Calculated properties

PET-OMat-S (machine-learned potential) run on Ta₅VC₄ (P3̄m1) finished: stiffness matrix element C11 = 366.4 GPa, stiffness matrix element C12 = 110.0 GPa, stiffness matrix element C13 = 166.6 GPa, stiffness matrix element C33 = 422.7 GPa, stiffness matrix element C44 = -516.2 GPa
PBE0 run on GeSc₂Te₄ (F222) finished: computed energy band gap = 1.44 eV
HSE06@PBE run on perite (PbBiO₂Cl), -3% biaxial strain in the (100) plane, other dimensions held finished: computed smallest direct gap = 2.837 eV [measured: PbBiO2Cl (Cmcm): optical gap 2.45 eV (at an unstated temperature, by diffuse reflectance, on a powder)]
PBEsol run on InAl₃O₆ (Cm), on the lattice of GaAl3O6 finished: effective mass of electrons = 0.36 m₀
PBEsol run on La₂FeAlO₆ (I4/m) (remark: doubtful) finished: net magnetic moment μ = 0.10 Bohr magnetons per atom
PBE run on cementite (Fe3C) (Pnma), -2% uniaxial strain along [001] finished: mean atomic volume = 9.5 Å³/atom [measured: unstrained Fe3C (Pnma): volume 9.69 Å³/atom (280 K, diffraction)]
PW91 run on TaNb₃N₄ (P6̄m2), -0.75% uniaxial strain along [0001] finished: DOS within ~0.2 eV of EF = 0.097 states/eV per atom
PBEsol run on Au₂SrSnO₄ (P3̄m1), +1.2% biaxial strain in the (10-10) plane finished: computed energy band gap = 0.00 eV